Simulation summary

r2SCAN predicts that Cd3Be2O5 [Cmc21, orthorhombic] has a theoretical band gap of 1.46 eV.
r2SCAN predicts that SrIr2O5 [P4bm] has a formation energy of -1.30 eV per atom.
r2SCAN predicts that La2FeNiSi2 [P-4m2] has a largest atomic moment of 2.22 μB, a magnetisation of 0.00 T, a size of the spin polarisation at Fermi level of 0.00 % and a lead of parallel spins over the best other order of -125 meV per magnetic atom.
r2SCAN+rVV10 gives Ag2MnSnTe4 [I-42m, tetragonal] a gain of a spin spiral over the lowest collinear order of 0.2 meV per magnetic atom.
r2SCAN predicts that V3CoNi2Si3 [Pnma, orthorhombic] has a density of 6.29 g/cm³, an energy above competing phases of 0 meV/atom, a cohesive energy of 5.27 eV/atom and a states at Fermi level of 0.51 per eV per atom.
r2SCAN+rVV10 predicts that Cr2VTe3 [P63/mcm, hexagonal] has a largest atomic moment of 3.78 μB, a magnetisation of 0.67 T, a size of the spin polarisation at Fermi level of 100 % and a lead of parallel spins over the best other order of -32 meV per magnetic atom.
r2SCAN+rVV10 predicts that PdCrSe3 [P2/m, monoclinic] has a volume of 20.5 Å³ per atom.
r2SCAN+DMFT at 600 K with J = 0.68 eV and a fixed double counting gives Mn3Fe2SiC [Fd-3m, cubic] (j: 0.68, double counting: fixed, bands: r2scan, kelvin: 600) a magnetic ions' share of the states at the poorer edge of the gap by DMFT, taken as 0 if there is no gap or a wide band sets it of 0.00 %.
r2SCAN+rVV10 predicts that CoTi2Te5 [P3m1, trigonal] (remark: the magnetic order is undecided) has a magnetic moment of 0.04 μB per atom.
r2SCAN predicts that CaPt3P2F2 [C2/m, monoclinic] has a formation energy of -1.84 eV per atom.
r2SCAN gives ScTa3N6 [R3] a volume of 11.7 Å³ per atom.
r2SCAN gives FeAlO3 [R3c] a volume of 9.2 Å³ per atom. When FeAlO3 (Pna21) is measured, the volume is 9.82 Å³/atom (30 K, diffraction).